Calculated properties

We ran PBE on TaWCo₆ (P6̄m2) (biaxially strained by +1.5% in the (0001) plane) and found that its volume is 12 Å³ per atom.

Experimentally, Mo (Im-3m) at ambient pressure has a volume of 15.57 Å³/atom (diffraction). We ran spline MEAM (force field) on bcc Mo (at 2 GPa) and found that its volume is 16 Å³ per atom.